We ran PBEsol on Ti3MnFe2 (space group P4/mmm) and found that its unit-cell parameter a is 2.927 Å, its c-axis lattice parameter is 8.802 Å, its volumetric mass density is 6.832 g/cm³ and its mean nearest-neighbour (NN) spacing is 2.530 Å. We ran HLE16 on orthorhombic KAlO2 and found that its conduction-band effective mass is 0.53 m_e. We ran GFN1-xTB (tight binding) on Bi3SbSeTe5 (space group Pm) (biaxially strained by -0.5% in the (001) plane) and found that its E(ε) − E(0) is 0.293 meV per atom and its direction-averaged in-plane stress σ_ip (positive for tension) is -0.312 GPa. When Mg2Au5P2 (space group P4/mmm) is calculated with MS-B86bl, the electronic DOS in a window of about ±0.2 eV centered on the Fermi energy is 0.211 states/eV per atom. When KCaTa2O6 (space group Cmmm) is calculated with PBEsol, the atomic volume is 12.6 Å^3/atom. We ran PBEsol on EuSrTi2O6 (space group I-42m) (biaxially strained by -0.75% in the (001) plane) and found that its atomic volume is 11.6 Å^3/atom. When Cs2HgSe2 (space group C2/m) (biaxially strained by +1.2% in the (001) plane) is calculated with r2SCAN, the calculated energy band gap is 2.00 eV. In experiments on unstrained Cs2HgSe2 (Pbam), the optical gap is 2.9 eV (powder, diffuse reflectance onset). When YTaO4 (space group Cmc21) (+1.5% uniaxial strain along [001]) is calculated with r2SCAN, the E(ε) − E(0) is 1.835 meV per atom and the σ_uniaxial (tensile > 0) is 3.107 GPa. We ran r2SCAN on SrAu3Ga (space group P4/nmm) and found that its volumetric mass density is 11.17 g/cm³, its mean nearest-neighbour (NN) spacing is 2.685 Å, its unit-cell parameter a is 6.422 Å, its c-axis lattice parameter is 5.396 Å and its mean distance between the gallium site and the 5 closest atoms is 2.554 Å. When Mn3Pt2Fe3 (space group R-3m) is calculated with PBEsol (remark: not the ground state), the net magnetization is 1.97 μ_B/atom. We ran rev-vdW-DF2 on ZnHg3P8 (space group C2/m) (biaxially strained by +0.75% in the (100) plane) (remark: doubtful: a label or description may not fit the structure that was computed) and found that its electronic DOS in a window of about ±0.4 eV centered on the Fermi energy is 0.183 states/eV per atom. When SeO3 (space group Cmcm) (under an applied pressure of 4 GPa) is calculated with r²SCAN+D3(BJ), the atomic volume is 15.4 Å^3/atom. In experiments on SeO3 (P-421c) at ambient pressure, the volume is 15.32 Å³/atom (diffraction).